Compound  Symmetry  Case  measured  Method  Remark  Result
monoclinic BTe<sub>4</sub>Zr<sub>4</sub>  C2/m, No. 12  tellurium-site selenium (Se<sub>Te</sub>) (4-fold site), substitution level 1/12  -  r²SCAN  -  cell length a 13.58 Å; lattice constant b 3.814 Å; lattice parameter c 9.982 Å; avg. dopant–NN distance (4 neighbors) 2.838 Å; relative change in mean atomic volume -0.833 %
MgZrTiO5  C2/m  -  -  r²SCAN  -  cell length a 10.06 Å; lattice constant b 3.870 Å; lattice parameter c 10.21 Å; calculated density 4.069 g cm⁻³; mean nearest-neighbour distance 1.947 Å; lattice parameter β (conventional cell) 92.24 °
rhombohedral CaHfN<sub>2</sub>  R-3m, No. 166  -  -  r²SCAN  -  cell length a 3.279 Å; lattice parameter c 16.75 Å; calculated density 7.878 g cm⁻³; mean nearest-neighbour distance 2.297 Å; closest atom–atom distance 2.235 Å
TiAl2  Cmmm  Ru substituting for Al (site 1 of 3), 4.17% Ru  -  r²SCAN  -  cell length a 3.912 Å; lattice constant b 12.03 Å; lattice parameter c 3.984 Å; avg. dopant–NN distance (12 neighbors) 2.753 Å; relative change in mean atomic volume -0.583 %
orthorhombic Ca<sub>2</sub>Cu<sub>3</sub>MgSn<sub>4</sub>  C222, No. 21  copper-site nickel (Ni<sub>Cu</sub>) (8-fold site), substitution level 1/9  -  GGA-PBEsol  -  cell length a 6.131 Å; lattice constant b 6.151 Å; lattice parameter c 11.42 Å; avg. dopant–NN distance (8 neighbors) 2.854 Å; relative change in mean atomic volume -0.527 %
monoclinic GeSb<sub>2</sub>SeTe<sub>3</sub>  Pm, No. 6  selenium-site iodine (I<sub>Se</sub>) (3-fold site), substitution level 1/4  -  r²SCAN+rVV10  -  cell length a 7.296 Å; lattice constant b 4.274 Å; lattice parameter c 13.99 Å; avg. dopant–NN distance (3 neighbors) 3.037 Å; relative change in mean atomic volume 2.512 %
Sn5Ge4Si3  P3m1  -  -  r²SCAN  -  cell length a 4.215 Å; lattice parameter c 21.05 Å
Y4CoCu3  Pmm2  Ni substituting for Co, 1 in 4  -  r²SCAN  -  cell length a 3.755 Å; lattice constant b 4.389 Å; lattice parameter c 10.20 Å; avg. dopant–NN distance (9 neighbors) 2.852 Å; relative change in mean atomic volume 0.176 %
Cd8P15Te  P1  -  -  r²SCAN  -  cell length a 7.562 Å; lattice constant b 7.647 Å; lattice parameter c 10.05 Å
cubic BiCs<sub>2</sub>I<sub>6</sub>In  Fm-3m, No. 225  -  -  HSE  -  cell length a 12.63 Å; calculated density 4.449 g cm⁻³; mean nearest-neighbour distance 3.369 Å; average distance d<sub>avg</sub> from Cs to the 12 nearest atoms 4.468 Å
A15 CoV<sub>3</sub>  -  cobalt-site ruthenium (Ru<sub>Co</sub>), substitution level 1/8  -  r²SCAN  -  cell length a 4.633 Å; avg. dopant–NN distance (12 neighbors) 2.619 Å; relative change in mean atomic volume 1.154 %
L10 AlTi  -  titanium-site rhodium (Rh<sub>Ti</sub>), 25% Rh-doped  -  r²SCAN  -  cell length a 2.777 Å; lattice parameter c 4.009 Å; avg. dopant–NN distance (12 neighbors) 2.796 Å; relative change in mean atomic volume -3.742 %
hexagonal delafossite CuO<sub>2</sub>Sc  -  -  a = 3.219, c = 11.404 Å (300 K, diffraction)  HSE  -  cell length a 3.230 Å; lattice parameter c 11.40 Å
MoS<sub>6</sub>WZr  -  2D slab  -  r²SCAN  -  cell length a 3.304 Å; lattice constant b 17.29 Å; geometric thickness (center to center of the outermost atoms) 3.194 Å
orthorhombic AuMg<sub>2</sub>Pt<sub>5</sub>  Pbam, No. 55  -  -  r²SCAN  -  cell length a 5.591 Å; lattice constant b 11.18 Å; lattice parameter c 3.960 Å
tetragonal MoTa<sub>2</sub>Zn  P4/mmm, No. 123  -  -  r²SCAN  -  cell length a 3.272 Å; lattice parameter c 6.094 Å
hexagonal Al<sub>3</sub>CrLa<sub>2</sub>  P6<sub>3</sub>/mmc, No. 194  chromium-site manganese (Mn<sub>Cr</sub>), substitution level 1/6  -  r²SCAN  -  cell length a 5.849 Å; lattice parameter c 9.123 Å; avg. dopant–NN distance (6 neighbors) 2.811 Å; relative change in mean atomic volume -0.033 %
cubic antiperovskite Ca<sub>3</sub>OSi  -  -  -  r²SCAN  -  cell length a 4.707 Å; calculated density 2.616 g cm⁻³; mean nearest-neighbour distance 2.549 Å; average distance d<sub>avg</sub> from Si to the 12 nearest atoms 3.329 Å
tetragonal La<sub>3</sub>N<sub>3</sub>Pd<sub>2</sub>Si<sub>2</sub>  I4/mmm, No. 139  silicon-site aluminum (Al<sub>Si</sub>), substitution level 1/10  -  r²SCAN  -  cell length a 3.905 Å; lattice parameter c 22.57 Å; average nearest-neighbor distance at the doped site 1.837 Å; relative change in mean atomic volume 0.286 %
hexagonal BIr  P6<sub>3</sub>/mmc, No. 194  boron-site oxygen (O<sub>B</sub>), substitution level 1/16  -  r²SCAN  -  cell length a 3.509 Å; lattice parameter c 4.019 Å; avg. dopant–NN distance (2 neighbors) 1.694 Å; relative change in mean atomic volume 2.321 %
monoclinic CHf<sub>3</sub>N<sub>3</sub>Zr<sub>3</sub>  Cm, No. 8  -  -  r²SCAN  -  cell length a 5.636 Å; lattice constant b 3.254 Å; lattice parameter c 15.85 Å
Ti4C3Bi  P63/mmc  Hf substituting for Ti (6-fold site), 12.5% Hf  -  r²SCAN  -  cell length a 3.202 Å; lattice parameter c 23.83 Å; avg. dopant–NN distance (6 neighbors) 2.311 Å; relative change in mean atomic volume 2.430 %
rutile GeO2  P42/mnm  Co substituting for Ge, 1 in 8  -  r²SCAN  -  cell length a 4.388 Å; lattice parameter c 2.875 Å; avg. dopant–NN distance (6 neighbors) 1.872 Å; relative change in mean atomic volume -0.865 %
orthorhombic AlGaN<sub>5</sub>Sc<sub>3</sub>  Imm2, No. 44  -  -  HSE  -  cell length a 3.074 Å; lattice constant b 4.410 Å; lattice parameter c 15.34 Å; calculated density 4.818 g cm⁻³; mean nearest-neighbour distance 2.137 Å; closest atom–atom distance 2.099 Å
Li3SbS4  I-42m  -  -  r²SCAN  -  cell length a 5.654 Å; lattice parameter c 10.91 Å
MgYPd5P2  P4/mmm  Co substituting for Pd (14-fold site), 1 in 20  -  r²SCAN  -  cell length a 4.080 Å; lattice parameter c 8.508 Å; avg. dopant–NN distance (14 neighbors) 2.868 Å; relative change in mean atomic volume -0.331 %
orthorhombic Ge<sub>2</sub>N<sub>2</sub>O  Cmc2<sub>1</sub>, No. 36  germanium-site silicon (Si<sub>Ge</sub>), substitution level 1/16  -  r²SCAN  -  cell length a 9.297 Å; lattice constant b 5.758 Å; lattice parameter c 5.107 Å; avg. dopant–NN distance (4 neighbors) 1.709 Å; relative change in mean atomic volume -0.960 %
LiSr3IrO6  R-3c  Ni substituting for Ir, 1 in 4  -  r²SCAN  -  cell length a 9.589 Å; lattice parameter c 11.10 Å; avg. dopant–NN distance (6 neighbors) 1.918 Å; relative change in mean atomic volume -1.010 %
CaCrO<sub>3</sub>  -  thin (001)-oriented layer, thickness: approx. 8 Å  -  GGA-PBEsol  not the ground state  cell length a 5.305 Å; lattice constant b 7.405 Å; mean nearest-neighbour distance 1.918 Å; geometric thickness (center to center of the outermost atoms) 7.216 Å
hexagonal LaNi<sub>6</sub>Si<sub>4</sub>  P-6m2, No. 187  silicon-site gallium (Ga<sub>Si</sub>) (9-fold site), substitution level 1/12  -  r²SCAN  -  cell length a 6.633 Å; lattice parameter c 3.778 Å; avg. dopant–NN distance (9 neighbors) 2.427 Å; relative change in mean atomic volume 0.749 %
C11b Cr2Al  I4/mmm  Mo substituting for Cr, 10% Mo  -  r²SCAN  -  cell length a 2.962 Å; lattice parameter c 8.678 Å; avg. dopant–NN distance (4 neighbors) 2.455 Å; relative change in mean atomic volume 2.771 %
Ac1 Cu1 O6 Te1  No. 149  -  -  HSE  -  cell length a 5.157 Å; lattice parameter c 5.394 Å